Calculated properties

[TASK] trigonal ScMnSb2 [P-3m1, no. 164]: net spin moment = 1.02 μB per atom
[PET-OMat-S (machine-learned potential)] rhombohedral InF3 [R-3c, no. 167], -1.5% equibiaxial strain in (0001): strain energy = 0.419 meV per atom, direction-averaged in-plane stress σ_ip (positive for tension) = -0.284 GPa
[PBEsol] cubic TiSnBa2O6 [Fm-3m, no. 225], -1.5% uniaxial strain parallel to [110]: V/N = 13.2 A^3/atom
[PBEsol] Sc3GaAl4N8 [Cm], -2% biaxial strain in the (010) plane: electron band mass = 0.34 m0
[r2SCAN+D4] C10H8N6 [P21/c]: V/N = 9.7 A^3/atom [expt.: volume = 10.30 Å³/atom (288 K, diffraction)]
[PBEsol] cubic Ni7Rh [Fm-3m, no. 225], -0.8% equibiaxial strain in (001): V/N = 10.8 A^3/atom
[MACE-MPA-0 (machine-learned potential)] orthorhombic AlNbHf2 [Cmcm, no. 63] (remark: without LO-TO splitting): highest-frequency Γ mode without LO–TO splitting = 258 1/cm
[HSE06+D3] CHN [I4mm], at 4 GPa: softest optical mode frequency at q = 0 (negative if unstable) = 282.1 1/cm
[PET-OMat-S (machine-learned potential)] trigonal UCs2I6 [P-3m1, no. 164]: V/N = 51.4 A^3/atom
[PBEsol] triclinic GaInTeS5 [P1, no. 1]: formation enthalpy = -0.32 eV per atom
[TM] monoclinic Pb3Ca2O8 [C2/m, no. 12]: electron band mass = 0.32 m0
[vdW-DF-C09] NaBi [P63/mmc] (remark: doubtful): density of electronic states g(E) within roughly 0.2 eV on either side of the Fermi level = 0.492 states/eV per atom
[HSE06] tetragonal Ag2MgF8 [I422, no. 97], lattice fixed to that of MgCu2F8: calculated smallest valence-to-conduction band gap at the same k-point = 3.160 eV, median of the optical transition energies = 6.479 eV
[optB88-vdW] 1T-PdSe2 (remark: doubtful: it includes the strain energy of another functional's geometry): formation enthalpy = -0.27 eV per atom
[rVV10] orthorhombic C3H20N4S10 [Fmm2, no. 42]: electron band mass = 1.00 m0
[PBEsol] orthorhombic PbAu2Ag [Cmc21, no. 36], -0.75% equibiaxial strain in (100): cell parameter a = 3.373 Å, unit-cell parameter b = 10.82 Å, unit-cell parameter c = 8.785 Å, density = 14.69 g/cm^3, average nearest-neighbor distance = 2.825 Å, d_min(Ag–first shell) = 2.801 Å